Relaxed structures from a DFT study of Li on Pb's site in PbZrO3 (Pbam)

They can include metastable forms and reference structures, such as a clean host or a free molecule. Learned potentials proposed many of the starting structures, and made any amorphous part.

A periodic cell (LiO48Pb15Zr16, charge +1), relaxed in r2SCAN with forces of up to 0.11 eV/Å left:
80
Lattice="-5.9157 0 8.2202 5.9157 0 8.2202 0 11.8259 0" pbc="T T T"
O 0.337 2.629 1.83
O -0.101 8.956 1.84
Zr -1.417 7.359 2.046
O -0.071 5.778 2.229
O -0.108 11.776 2.487
Pb 0.992 1.474 3.717
Pb -1.792 4.462 4.049
O -1.261 1.905 4.06
O 1.554 3.58 4.114
O -1.63 7.726 4.098
O 1.336 9.947 4.112
Pb 1.766 7.37 4.204
Pb -1.211 10.243 4.181
O 0.377 0.348 5.549
O 2.982 5.811 5.737
O -2.912 5.883 5.822
O 0.084 5.943 5.931
O 3.195 11.643 6.045
O -2.684 11.666 5.976
Zr 1.609 10.383 6.118
Zr -1.503 1.526 6.151
Zr 1.458 4.372 6.156
Zr -1.394 7.345 6.159
Zr -4.306 10.446 6.189
O -2.803 3.035 6.342
O -3.199 8.663 6.336
O -0.28 9.134 6.312
O 2.733 8.678 6.369
O 3.062 2.97 6.485
O 0.041 2.959 6.59
O -1.229 1.079 8.212
O 4.698 1.128 8.223
Pb 1.234 1.522 8.185
Li -5.326 1.909 8.217
Pb -1.671 4.394 8.152
Pb 4.16 4.392 8.173
O -4.154 4.747 8.227
O 1.76 4.759 8.198
O 4.151 7.018 8.206
O -1.774 7.067 8.211
Pb -4.166 7.484 8.161
Pb -1.211 10.259 8.236
Pb 4.747 10.334 8.16
O -4.647 10.641 8.232
O 1.144 10.692 8.156
Pb 1.764 7.46 8.258
O -3.05 8.837 10.034
O 2.866 8.811 9.959
O -0.078 8.864 9.984
O 0.232 2.739 10.067
O 3.183 3.142 10.05
O -2.62 3.217 10.077
Zr 4.292 1.437 10.189
Zr -4.46 4.415 10.199
Zr -1.556 1.472 10.264
Zr 1.42 4.464 10.261
Zr -1.445 7.391 10.293
Zr -4.419 10.328 10.289
Zr 1.502 10.319 10.274
O 2.821 0.08 10.382
O -0.158 5.764 10.401
O 2.888 5.962 10.602
O -0.132 11.733 10.598
O -3.062 5.897 10.742
O -3.304 0.362 10.793
Pb 1.155 1.481 12.201
Pb -1.663 4.436 12.167
O -1.253 1.844 12.327
O 1.576 4.08 12.32
O -1.611 7.706 12.33
O 1.401 10.007 12.321
Pb 1.781 7.415 12.475
Pb -1.146 10.357 12.489
O 0.098 0.008 14.001
O 0.078 5.956 14.255
Zr -1.475 1.482 14.383
Zr 1.419 4.377 14.389
Zr -1.407 7.345 14.371
O -0.208 9.025 14.57
O 0.13 2.854 14.728

A periodic cell (LiO48Pb15Zr16, charge +2, atomic moments summing to 0.9 μB), relaxed in r2SCAN with forces of up to 0.18 eV/Å left:
80
Lattice="-5.9157 0 8.2202 5.9157 0 8.2202 0 11.8259 0" pbc="T T T"
O 0.32 2.637 1.835
O -0.099 8.956 1.838
Zr -1.412 7.351 2.052
O -0.063 5.783 2.241
O -0.13 11.77 2.468
Pb 0.98 1.48 3.716
Pb -1.786 4.443 4.045
O -1.274 1.888 4.063
O 1.549 3.595 4.11
O -1.621 7.724 4.101
O 1.308 9.949 4.108
Pb 1.728 7.381 4.194
Pb -1.203 10.221 4.164
O 0.415 0.374 5.565
O 2.997 5.841 5.693
O -2.908 5.874 5.83
O 0.106 5.966 5.934
O 3.275 11.556 5.91
O -2.671 11.67 5.987
Zr 1.458 4.376 6.145
Zr 1.602 10.367 6.116
Zr -1.491 1.532 6.162
Zr -1.394 7.346 6.161
Zr -4.264 10.449 6.21
O -2.807 3.028 6.346
O -3.204 8.661 6.338
O -0.268 9.131 6.315
O 2.711 8.669 6.381
O 3.07 2.969 6.455
O 0.036 2.985 6.583
Pb -1.682 4.39 8.138
O -1.199 1.08 8.232
O 4.664 1.134 8.209
Pb 1.244 1.534 8.175
Li -5.333 1.91 8.224
Pb 4.154 4.374 8.201
O 1.768 4.743 8.194
O -4.167 4.75 8.229
O 4.182 7.032 8.2
O -1.777 7.064 8.215
Pb -4.162 7.489 8.186
Pb 4.745 10.317 8.194
O -4.653 10.637 8.229
O 1.16 10.726 8.158
Pb 1.74 7.452 8.277
Pb -1.209 10.265 8.257
O -0.035 8.815 9.917
O 2.879 8.824 9.962
O -3.04 8.856 10.008
O 0.256 2.692 10.09
O 3.188 3.147 10.06
O -2.627 3.211 10.078
Zr 4.272 1.419 10.187
Zr -4.458 4.416 10.21
Zr -1.576 1.477 10.278
Zr 1.416 4.462 10.26
Zr -1.447 7.398 10.282
Zr -4.41 10.338 10.293
Zr 1.505 10.292 10.269
O 2.749 0.111 10.385
O -0.159 5.766 10.429
O 2.887 5.959 10.583
O -0.283 11.579 10.657
O -3.334 0.377 10.792
O -3.047 5.918 10.756
Pb 1.185 1.556 12.246
Pb -1.661 4.424 12.177
O -1.237 1.847 12.318
O 1.582 4.072 12.32
O -1.597 7.886 12.32
O 1.371 9.983 12.327
Pb 1.77 7.386 12.484
Pb -1.052 10.336 12.585
O 0.112 11.823 13.98
O 0.07 5.969 14.212
Zr -1.47 1.489 14.371
Zr 1.42 4.392 14.399
Zr -1.436 7.337 14.384
O -0.246 9.071 14.534
O 0.147 2.825 14.693

A periodic cell (LiO96Pb31Zr32, charge -1), relaxed in r2SCAN:
160
Lattice="0 11.8259 -8.2202 0 -11.8259 -8.2202 -11.8314 0 -8.2202" pbc="T T T"
O -8.846 -0.011 -22.392
Pb -10.676 1.466 -20.574
O -10.214 4.073 -20.558
O -10.502 -1.84 -20.549
O -11.83 0.003 -18.878
O -5.914 0.003 -18.876
O -8.87 0.002 -18.65
Zr -10.419 -7.423 -18.475
Zr -10.294 -1.464 -18.505
Zr -7.45 1.473 -18.5
Zr -10.408 4.452 -18.501
O -8.682 3.099 -18.25
O -11.635 -9.023 -18.197
O -9.063 -3.09 -18.243
O -6.108 -2.815 -18.247
O -11.637 2.823 -18.241
O -5.723 2.819 -18.248
Li -11.279 -9.853 -16.44
Pb -7.652 -7.432 -16.442
O -10.025 -7.035 -16.441
O -7.693 -4.778 -16.44
Pb -10.088 -4.395 -16.44
Pb -7.124 -1.531 -16.44
O -10.655 -1.129 -16.441
O -4.731 -1.134 -16.44
O -7.092 1.143 -16.441
O -1.239 1.15 -16.44
Pb -10.616 1.534 -16.441
Pb -4.693 1.531 -16.441
Pb -7.666 4.392 -16.441
O -10.048 4.778 -16.441
O -7.701 7.061 -16.44
Pb -10.094 7.488 -16.44
O -11.632 -9.026 -14.684
O -8.637 -8.686 -14.586
O -9.06 -3.088 -14.639
O -3.154 -3.097 -14.623
O -6.105 -2.817 -14.635
O -0.196 -2.815 -14.614
O -11.634 2.822 -14.64
O -5.721 2.817 -14.633
O -8.679 3.101 -14.63
O -2.761 3.107 -14.612
O -9.069 8.743 -14.628
Zr -7.466 -10.354 -14.392
Zr -10.418 -7.424 -14.407
Zr -4.492 -7.376 -14.385
Zr -7.343 -4.443 -14.381
Zr -10.293 -1.465 -14.376
Zr -4.372 -1.456 -14.379
Zr -7.449 1.473 -14.381
Zr -1.511 1.474 -14.407
Zr -4.5 4.449 -14.381
Zr -10.408 4.452 -14.381
Zr -7.346 7.385 -14.38
Zr -10.293 10.399 -14.404
O -5.924 -5.917 -14.233
O -8.869 0.003 -14.231
O -2.954 0.005 -14.222
O -5.917 5.922 -14.24
O -8.886 -5.897 -14.003
O -2.963 -5.908 -14.004
O -11.83 0.003 -14.003
O -5.914 0.003 -14.005
O -0.023 -0.023 -13.972
O -8.879 5.92 -14.001
O -2.965 5.918 -14.012
Pb -7.732 -7.384 -12.374
Pb -4.76 -10.356 -12.337
O -7.231 -9.985 -12.332
O -4.288 -7.744 -12.331
Pb -1.798 -7.384 -12.32
Pb -10.038 -4.444 -12.334
Pb -4.11 -4.443 -12.33
O -7.551 -4.064 -12.33
O -1.632 -4.09 -12.327
O -10.502 -1.84 -12.332
O -4.587 -1.835 -12.328
Pb -7.084 -1.452 -12.32
Pb -1.148 -1.467 -12.346
Pb -10.676 1.466 -12.309
Pb -4.759 1.47 -12.325
O -7.231 1.841 -12.329
O -1.308 1.86 -12.33
O -10.215 4.074 -12.323
O -4.288 4.082 -12.329
Pb -7.732 4.442 -12.288
Pb -1.799 4.442 -12.342
Pb -10.038 7.382 -12.326
Pb -4.11 7.382 -12.329
O -7.551 7.761 -12.331
O -4.587 9.992 -12.332
Pb -7.083 10.373 -12.34
O -8.878 -5.907 -10.659
O -5.912 0.006 -10.652
O -8.886 5.928 -10.658
O -2.963 5.917 -10.657
O -2.964 -5.909 -10.649
O -8.844 -0.014 -10.492
O -5.917 -5.903 -10.421
O -0.004 -5.93 -10.408
O -2.958 0.008 -10.425
O -5.924 5.91 -10.427
O -0.006 5.911 -10.424
Zr -1.512 -10.352 -10.254
Zr -4.501 -7.377 -10.281
Zr -1.414 -4.453 -10.276
Zr -7.347 -4.441 -10.281
Zr -4.376 -1.462 -10.28
Zr -10.293 -1.427 -10.257
Zr -7.466 1.472 -10.269
Zr -1.529 1.472 -10.284
Zr -4.492 4.45 -10.277
Zr -7.344 7.383 -10.28
Zr -1.42 7.387 -10.275
Zr -4.372 10.37 -10.281
O -8.64 3.138 -10.075
O -2.764 -8.722 -10.048
O -9.072 -3.085 -10.034
O -3.15 -3.095 -10.03
O -6.112 -2.811 -10.028
O -0.188 -2.823 -10.024
O -5.712 2.812 -10.031
O -2.761 3.102 -10.032
O -3.157 8.727 -10.038
O -0.199 9.013 -10.047
Pb -1.761 -7.432 -8.221
O -4.142 -7.054 -8.221
O -1.788 -4.776 -8.22
Pb -4.175 -4.376 -8.219
Pb -7.126 -1.532 -8.22
Pb -1.202 -1.527 -8.22
O -10.638 -1.184 -8.221
O -4.736 -1.141 -8.22
O -7.097 1.144 -8.22
O -1.175 1.142 -8.22
Pb -4.702 1.531 -8.221
Pb -1.736 4.389 -8.221
O -4.133 4.779 -8.22
O -1.784 7.05 -8.22
Pb -4.172 7.453 -8.219
Pb -1.178 10.341 -8.22
O -3.147 -3.093 -6.412
O -6.109 -2.812 -6.412
O -0.185 -2.824 -6.417
O -5.708 2.811 -6.409
O -2.757 3.105 -6.408
Zr -1.414 -4.453 -6.165
Zr -4.375 -1.462 -6.16
Zr -1.529 1.472 -6.157
Zr -1.419 7.387 -6.165
O -0.004 -5.932 -6.033
O -2.958 0.009 -6.016
O -0.006 5.91 -6.017
O -5.913 0.006 -5.789
O -1.633 -4.09 -4.114
Pb -1.148 -1.467 -4.094
O -1.308 1.86 -4.111
O -0.022 -0.022 -2.469
O -2.954 0.004 -2.217

A periodic cell (LiO96Pb31Zr32, charge +1), relaxed in r2SCAN:
160
Lattice="0 11.8259 -8.2202 0 -11.8259 -8.2202 -11.8314 0 -8.2202" pbc="T T T"
Zr -10.334 -1.467 -22.594
O -9.216 0.355 -22.068
Pb -10.85 1.49 -20.924
O -10.517 -1.884 -20.545
O -10.278 3.584 -20.522
O -11.49 0.338 -19.109
O -5.853 0.028 -18.862
O -11.76 5.932 -18.711
O -11.792 -5.871 -18.629
O -8.695 -0.138 -18.621
Zr -10.432 -7.442 -18.484
Zr -10.262 -1.443 -18.53
Zr -7.441 1.475 -18.49
Zr -10.383 4.393 -18.468
O -9.102 -3.113 -18.26
O -6.152 -2.791 -18.277
O -11.677 -9.004 -18.173
O -5.752 2.849 -18.216
O -11.783 2.964 -18.05
O -8.752 3.003 -18.126
Pb -7.604 -7.441 -16.489
Pb -10.096 -4.379 -16.46
O -10.688 -1.142 -16.481
Pb -4.713 1.52 -16.458
Li -11.268 -9.932 -16.445
O -10.066 -7.069 -16.419
O -7.73 -4.82 -16.428
Pb -7.143 -1.512 -16.446
O -4.741 -1.165 -16.438
O -7.078 1.112 -16.426
O -1.259 1.15 -16.44
Pb -10.595 1.531 -16.443
Pb -7.655 4.368 -16.405
O -10.066 4.805 -16.445
O -7.728 7.06 -16.45
Pb -10.085 7.466 -16.428
O -9.051 -3.091 -14.669
O -11.511 -9.181 -14.609
O -8.56 -8.607 -14.572
O -3.123 -3.07 -14.637
O -6.077 -2.896 -14.631
O -0.174 -2.787 -14.576
O -11.634 2.798 -14.648
O -5.72 2.804 -14.632
O -8.677 3.111 -14.613
O -2.746 3.145 -14.613
O -8.987 8.865 -14.637
Zr -1.639 1.454 -14.461
Zr -7.478 -10.334 -14.355
Zr -10.372 -7.414 -14.438
Zr -4.492 -7.375 -14.401
Zr -7.373 -4.433 -14.369
Zr -10.305 -1.481 -14.388
Zr -4.418 -1.49 -14.372
Zr -7.456 1.448 -14.374
Zr -10.427 4.459 -14.385
Zr -4.519 4.456 -14.381
Zr -7.352 7.387 -14.367
O -8.924 0.032 -14.257
O -5.966 5.886 -14.252
O -6.032 -6.01 -14.201
O -3.023 0.019 -14.222
O -2.997 -5.886 -14.016
O -5.946 -0.026 -13.994
O -8.926 5.95 -14.02
O -2.995 5.939 -14.024
O -8.966 -5.944 -13.881
O -0.102 -0.017 -13.925
Pb -4.755 -10.352 -12.36
Pb -1.807 -7.383 -12.364
Pb -7.574 -7.347 -12.438
Pb -10.68 1.442 -12.398
Pb -4.792 1.468 -12.351
O -1.281 1.928 -12.368
Pb -1.787 4.479 -12.39
O -7.194 -9.961 -12.306
O -4.299 -7.751 -12.336
Pb -4.128 -4.429 -12.274
O -7.568 -4.065 -12.328
O -1.642 -4.067 -12.328
O -10.479 -1.805 -12.333
O -4.564 -1.838 -12.311
Pb -1.205 -1.568 -12.308
O -7.229 1.832 -12.321
O -10.242 4.075 -12.328
O -4.315 4.089 -12.334
Pb -7.739 4.43 -12.329
Pb -10.061 7.341 -12.26
Pb -4.103 7.39 -12.303
O -7.552 7.733 -12.322
O -4.595 9.985 -12.322
Pb -10.079 -4.409 -12.24
Pb -7.1 -1.472 -12.21
Pb -7.085 10.354 -12.197
O -8.872 -5.992 -10.733
O -11.823 -0.011 -10.671
O -2.924 -5.927 -10.643
O -5.853 0.041 -10.614
O -8.879 5.902 -10.637
O -2.936 5.887 -10.613
O -5.896 -5.882 -10.456
O -8.765 -0.089 -10.481
O -2.782 -0.096 -10.435
O -5.91 5.921 -10.415
Zr -1.506 -10.344 -10.283
Zr -4.495 -7.381 -10.283
Zr -7.359 -4.466 -10.282
Zr -1.418 -4.441 -10.267
Zr -4.329 -1.439 -10.272
Zr -7.473 1.478 -10.252
Zr -1.497 1.528 -10.287
Zr -4.495 4.441 -10.284
Zr -7.342 7.359 -10.272
Zr -1.397 7.358 -10.278
Zr -4.353 10.371 -10.267
Zr -10.287 -1.413 -10.243
O -2.792 -8.746 -10.055
O -9.132 -3.15 -10.07
O -6.155 -2.794 -10.064
O -0.278 -2.686 -10.109
O -8.686 3.109 -10.078
O -0.207 9.029 -10.054
O -3.188 -3.135 -10.044
O -5.772 2.845 -9.991
O -2.821 3.023 -10.026
O -3.159 8.702 -10.044
Pb -1.78 -7.407 -8.279
O -1.167 1.048 -8.254
Pb -1.197 10.338 -8.266
O -4.139 -7.046 -8.225
O -1.75 -4.761 -8.215
Pb -4.183 -4.364 -8.173
Pb -7.091 -1.564 -8.223
Pb -1.254 -1.534 -8.16
O -4.719 -1.159 -8.226
O -10.622 -1.144 -8.194
O -7.177 1.153 -8.186
Pb -4.726 1.526 -8.214
Pb -1.719 4.384 -8.245
O -4.177 4.762 -8.221
O -1.748 7.07 -8.22
Pb -4.158 7.457 -8.228
O -6.04 -2.896 -6.469
O -3.115 -3.073 -6.393
O -0.149 -2.872 -6.4
O -5.712 2.779 -6.375
O -2.758 3.1 -6.424
Zr -1.405 -4.471 -6.15
Zr -1.547 1.451 -6.19
Zr -1.438 7.387 -6.169
Zr -4.402 -1.481 -6.143
O -0.051 -6.032 -5.962
O -3.023 0.041 -6.033
O -0.059 5.88 -6.008
O -6.032 -0.06 -5.816
O -0.032 -0.028 -5.805
O -1.629 -4.109 -4.105
Pb -1.145 -1.479 -4.066
O -1.314 1.831 -4.134
O -2.898 -0.046 -2.204

A periodic cell (LiO48Pb15Zr16, charge +1), relaxed in HSE06 with forces of up to 0.11 eV/Å left:
80
Lattice="-5.9157 0 8.2202 5.9157 0 8.2202 0 11.8259 0" pbc="T T T"
O 0.326 2.644 1.845
O -0.12 8.968 1.863
Zr -1.407 7.35 2.045
O -0.061 5.791 2.215
O -0.103 11.78 2.482
Pb 0.965 1.478 3.704
Pb -1.83 4.45 4.047
O -1.266 1.901 4.058
O 1.542 3.563 4.117
O -1.626 7.702 4.097
O 1.336 9.954 4.115
Pb 1.811 7.37 4.2
Pb -1.167 10.222 4.168
O 0.388 0.354 5.524
O 2.972 5.81 5.747
O -2.92 5.896 5.842
O 0.078 5.926 5.947
O -2.69 11.686 5.981
Zr -1.506 1.534 6.141
Zr 1.627 10.394 6.115
O 3.199 11.645 6.058
Zr 4.431 1.481 6.172
Zr 1.45 4.367 6.158
Zr -1.376 7.329 6.155
Zr -4.282 10.461 6.183
O -2.792 3.043 6.318
O -3.185 8.682 6.319
O -0.268 9.113 6.302
O 2.746 8.694 6.353
O 3.074 2.979 6.476
O 0.045 2.958 6.601
Pb -4.121 7.511 8.146
Pb 4.787 10.314 8.144
O -1.233 1.111 8.213
O 4.695 1.174 8.226
Pb 1.179 1.543 8.214
Li -5.373 1.96 8.22
Pb -1.71 4.367 8.154
Pb 4.111 4.37 8.178
O -4.159 4.704 8.226
O 1.754 4.72 8.198
O -1.767 7.106 8.213
O 4.156 7.058 8.204
Pb -1.167 10.234 8.228
O -4.641 10.585 8.23
O 1.143 10.659 8.15
Pb 1.806 7.493 8.255
O 2.847 8.801 9.979
O -0.092 8.874 10.002
O 0.215 2.76 10.086
O 3.161 3.122 10.062
O -2.627 3.206 10.088
O -3.063 8.833 10.057
Zr 4.281 1.43 10.195
Zr -4.473 4.417 10.196
Zr -1.576 1.464 10.27
Zr 1.407 4.474 10.263
Zr -1.436 7.393 10.294
Zr -4.419 10.326 10.295
Zr 1.511 10.326 10.275
O 2.833 0.064 10.37
O -0.15 5.78 10.396
O 2.901 5.95 10.578
O -0.13 11.744 10.581
O -3.058 5.879 10.735
O -3.325 0.375 10.797
Pb 1.112 1.495 12.208
Pb -1.688 4.441 12.155
O -1.255 1.819 12.325
O 1.579 4.105 12.318
O -1.613 7.676 12.33
O 1.396 10.034 12.321
Pb 1.831 7.423 12.482
Pb -1.095 10.35 12.504
O 0.091 11.82 14.026
O 0.067 5.941 14.264
Zr 1.411 4.38 14.389
Zr -1.394 7.334 14.367
O -0.196 9.004 14.555
O 0.14 2.849 14.695

A periodic cell (LiO48Pb15Zr16, charge -1), relaxed in HSE06:
80
Lattice="-5.9157 0 8.2202 5.9157 0 8.2202 0 11.8259 0" pbc="T T T"
O 0.197 2.802 1.77
O -0.168 8.973 1.828
Zr 1.396 4.405 2.025
Zr -1.403 7.361 2.057
O -0.005 5.887 2.154
O -0.017 11.785 2.443
Pb 1.119 1.458 4.105
O -1.289 1.815 4.109
O 1.61 4.101 4.093
Pb 1.855 7.366 4.07
O -1.627 7.699 4.107
O 1.344 10.007 4.109
Pb -1.108 10.373 4.107
Pb -1.857 4.413 4.159
O -2.971 5.922 5.804
O 2.938 5.919 5.809
O 0.008 11.818 5.804
O -0.026 5.878 6.04
O -2.925 11.81 5.975
O 2.976 11.82 6.008
Zr 1.42 4.446 6.147
Zr 1.572 10.364 6.147
Zr -1.55 1.46 6.163
Zr 4.404 1.465 6.183
Zr -1.409 7.367 6.159
Zr -4.355 10.394 6.176
O -2.724 3.125 6.324
O 0.205 2.809 6.386
O 3.146 3.081 6.364
O -3.136 8.737 6.376
O 2.794 8.743 6.405
O -0.167 8.98 6.402
O -1.188 1.192 8.218
O 4.672 1.188 8.218
Pb 1.183 1.559 8.215
Li -5.411 2.01 8.219
Pb -1.779 4.368 8.216
Pb 4.109 4.367 8.215
O -4.106 4.734 8.217
O 1.771 4.708 8.217
O -1.771 7.081 8.218
O 4.14 7.061 8.217
Pb -4.127 7.487 8.22
Pb 1.807 7.481 8.22
Pb -1.129 10.255 8.219
Pb 4.797 10.291 8.22
O -4.697 10.588 8.217
O 1.199 10.651 8.216
O 0.209 2.806 10.05
O 2.8 8.75 10.025
O -0.163 8.977 10.03
O -2.719 3.13 10.111
O 3.151 3.087 10.072
O -3.131 8.742 10.056
Zr -1.55 1.46 10.272
Zr 4.403 1.464 10.251
Zr 1.419 4.447 10.287
Zr -1.409 7.368 10.277
Zr -4.355 10.394 10.26
Zr 1.572 10.364 10.287
O 2.97 -0.001 10.426
O -0.032 5.873 10.394
O -2.931 11.817 10.461
O -2.976 5.926 10.63
O 2.934 5.923 10.625
O 0.005 11.817 10.63
Pb 1.119 1.459 12.323
O -1.289 1.817 12.325
O 1.61 4.101 12.34
Pb -1.854 4.416 12.27
O -1.628 7.699 12.328
O 1.344 10.008 12.325
Pb -1.107 10.372 12.333
Pb 1.853 7.363 12.375
O -0.013 11.787 13.989
O 0.001 5.893 14.279
Zr 1.396 4.403 14.408
Zr -1.402 7.361 14.378
O -0.173 8.977 14.603
O 0.193 2.805 14.666

A periodic cell (LiO48Pb15Zr16, net moment 1 μB), relaxed in HSE06:
80
Lattice="-5.9157 0 8.2202 5.9157 0 8.2202 0 11.8259 0" pbc="T T T"
O 0.134 2.827 1.679
O -0.251 9.064 1.709
Zr 1.374 4.392 2.017
Zr -1.446 7.342 2.041
Zr -1.491 1.453 2.077
O 0.039 5.95 2.141
O 0.021 11.797 2.469
Pb 1.841 7.363 4.03
O -1.298 1.81 4.107
O 1.605 4.1 4.084
O -1.603 7.699 4.092
O 1.328 9.977 4.102
Pb -1.114 10.388 4.125
Pb 1.158 1.45 4.203
Pb -1.857 4.434 4.218
O 0.023 0 5.799
O -2.954 5.908 5.805
O 2.962 5.894 5.822
O -0.027 5.878 6.038
O -2.887 11.796 5.962
O 2.979 11.806 5.976
Zr 1.425 4.45 6.149
Zr -4.32 10.425 6.146
Zr -1.542 1.477 6.177
Zr -1.406 7.375 6.154
Zr 1.579 10.349 6.152
O -2.741 3.125 6.328
O -3.178 8.712 6.333
O 0.21 2.798 6.354
O 3.123 3.018 6.422
O 2.771 8.725 6.412
O -0.183 8.996 6.403
O 4.724 0.907 8.216
O -1.192 1.206 8.218
Pb 1.221 1.57 8.216
Li -5.378 1.914 8.217
Pb 4.114 4.35 8.213
Pb -1.785 4.406 8.217
O 1.74 4.696 8.216
O -4.101 4.77 8.216
O 4.111 7.026 8.217
O -1.778 7.099 8.217
Pb -4.143 7.453 8.221
Pb 1.777 7.475 8.22
Pb -1.125 10.27 8.22
Pb 4.958 10.383 8.219
O -4.655 10.67 8.217
O 1.205 10.652 8.216
O 3.126 3.022 10.011
O 2.777 8.732 10.017
O -0.178 8.992 10.029
O 0.214 2.795 10.083
O -2.739 3.128 10.105
O -3.173 8.717 10.099
Zr -1.543 1.477 10.257
Zr 1.427 4.452 10.284
Zr -1.406 7.375 10.283
Zr 1.579 10.349 10.281
Zr -4.32 10.424 10.289
O -0.032 5.873 10.394
O -2.893 11.801 10.479
O 2.974 11.812 10.453
O 0.02 -0.001 10.633
O -2.957 5.91 10.627
O 2.958 5.898 10.614
Pb 1.158 1.454 12.226
Pb -1.857 4.437 12.214
O -1.296 1.812 12.327
O 1.605 4.1 12.349
O -1.602 7.698 12.343
O 1.331 9.98 12.331
Pb -1.114 10.39 12.312
Pb 1.839 7.364 12.415
O 0.022 11.797 13.964
O 0.042 5.951 14.293
Zr -1.49 1.453 14.356
Zr 1.374 4.39 14.416
Zr -1.445 7.343 14.395
O -0.253 9.065 14.725
O 0.133 2.828 14.757

A periodic cell (LiO48Pb15Zr16, charge +3), relaxed in HSE06 with forces of up to 0.10 eV/Å left:
80
Lattice="-5.9157 0 8.2202 5.9157 0 8.2202 0 11.8259 0" pbc="T T T"
O 0.29 2.664 1.85
O -0.122 8.966 1.857
Zr -1.402 7.325 2.045
O -0.029 5.808 2.247
O -0.165 11.763 2.438
Pb 0.929 1.49 3.697
Pb -1.814 4.404 4.035
O -1.288 1.862 4.076
O 1.514 3.601 4.111
O -1.596 7.685 4.102
O 1.267 9.944 4.098
Pb -1.172 10.169 4.114
Pb 1.658 7.341 4.187
O 0.512 0.414 5.562
O 3.011 5.888 5.646
O 3.429 11.378 5.664
O -2.915 5.877 5.874
O 0.127 5.968 5.942
O -2.651 11.691 6.02
Zr 1.454 4.362 6.134
Zr 1.613 10.345 6.086
Zr -1.48 1.545 6.174
Zr -1.379 7.331 6.162
Zr -4.209 10.47 6.237
O -2.8 3.025 6.335
O -3.172 8.688 6.332
O -0.23 9.099 6.296
O 3.092 2.967 6.415
O 2.689 8.658 6.37
O 0.032 3.011 6.589
Pb -1.723 4.364 8.14
O 1.182 10.731 8.148
O 4.61 1.169 8.191
Pb 1.209 1.561 8.204
Li -5.389 1.938 8.235
Pb 4.1 4.315 8.229
O -4.179 4.708 8.238
O 1.767 4.696 8.189
O -1.759 7.102 8.228
O 4.224 7.117 8.181
Pb -4.114 7.51 8.192
Pb -1.172 10.238 8.217
Pb 4.781 10.271 8.221
O -4.652 10.606 8.228
O -1.164 1.091 8.272
Pb 1.74 7.462 8.279
O -0.004 8.783 9.829
O 2.863 8.832 10.015
O -3.056 8.867 9.989
O 0.257 2.689 10.128
O 3.169 3.127 10.089
O -2.638 3.189 10.104
Zr 4.237 1.383 10.192
Zr -4.464 4.409 10.226
Zr -1.61 1.463 10.317
Zr 1.391 4.474 10.262
Zr -1.444 7.43 10.278
Zr 1.498 10.259 10.262
Zr -4.412 10.35 10.296
O 2.693 0.11 10.384
O -0.143 5.81 10.466
O 2.905 5.946 10.531
O -3.401 0.416 10.794
O -3.024 5.94 10.774
O -0.51 11.386 10.834
Pb -1.661 4.436 12.172
Pb 1.194 1.632 12.284
O -1.223 1.862 12.312
O 1.59 4.107 12.326
O -1.517 8.197 12.299
O 1.32 9.96 12.34
Pb 1.805 7.377 12.487
Pb -0.917 10.311 12.691
O 0.146 11.823 13.964
O 0.048 5.975 14.182
Zr -1.449 1.491 14.347
Zr 1.405 4.42 14.411
Zr -1.459 7.341 14.39
O -0.273 9.114 14.517
O 0.157 2.802 14.647

A periodic cell (LiO48Pb15Zr16, charge +2, net moment 1 μB), relaxed in HSE06 with forces of up to 0.13 eV/Å left:
80
Lattice="-5.9157 0 8.2202 5.9157 0 8.2202 0 11.8259 0" pbc="T T T"
O 0.309 2.653 1.849
O -0.114 8.964 1.864
Zr -1.402 7.343 2.048
O -0.054 5.794 2.225
O -0.133 11.771 2.461
Pb 0.943 1.484 3.699
Pb -1.819 4.432 4.04
O -1.282 1.886 4.064
O 1.532 3.581 4.114
O -1.617 7.695 4.101
O 1.314 9.957 4.109
Pb 1.768 7.381 4.188
Pb -1.16 10.201 4.153
O 0.431 0.383 5.54
O 2.992 5.843 5.702
O -2.917 5.885 5.851
O 3.293 11.548 5.916
O 0.096 5.944 5.952
O -2.674 11.691 5.999
Zr 1.449 4.37 6.144
Zr 1.626 10.379 6.11
Zr -1.492 1.54 6.155
Zr -1.373 7.334 6.158
Zr -4.238 10.463 6.207
O -2.795 3.036 6.325
O -3.186 8.68 6.326
O -0.254 9.109 6.3
O 3.08 2.975 6.447
O 2.714 8.677 6.367
O 0.039 2.984 6.593
Pb -1.719 4.373 8.14
O -1.199 1.107 8.239
O 4.658 1.176 8.211
Pb 1.196 1.56 8.201
Li -5.383 1.957 8.226
Pb 4.106 4.351 8.209
O -4.172 4.706 8.23
O 1.76 4.705 8.193
O -1.77 7.098 8.216
O 4.185 7.08 8.196
Pb -4.114 7.514 8.177
Pb -1.164 10.24 8.242
Pb 4.788 10.3 8.176
O -4.647 10.588 8.224
O 1.16 10.703 8.155
Pb 1.778 7.474 8.267
O -0.04 8.816 9.919
O 2.862 8.815 9.985
O -3.057 8.851 10.024
O 0.244 2.707 10.111
O 3.167 3.125 10.072
O -2.633 3.2 10.092
Zr 4.261 1.409 10.195
Zr -4.471 4.416 10.211
Zr -1.598 1.474 10.288
Zr 1.403 4.472 10.262
Zr -1.434 7.401 10.286
Zr -4.412 10.34 10.296
Zr 1.517 10.288 10.27
O 2.758 0.093 10.37
O -0.153 5.777 10.426
O 2.9 5.946 10.556
O -3.045 5.902 10.749
O -0.308 11.561 10.678
O -3.364 0.4 10.796
Pb -1.683 4.431 12.167
Pb 1.147 1.583 12.257
O -1.243 1.838 12.318
O 1.581 4.095 12.32
O -1.599 7.872 12.317
O 1.374 9.997 12.329
Pb 1.817 7.395 12.492
Pb -0.983 10.336 12.602
O 0.113 11.815 13.995
O 0.057 5.956 14.221
Zr -1.48 1.487 14.374
Zr 1.409 4.397 14.401
Zr -1.431 7.328 14.375
O -0.246 9.064 14.506
O 0.157 2.82 14.662
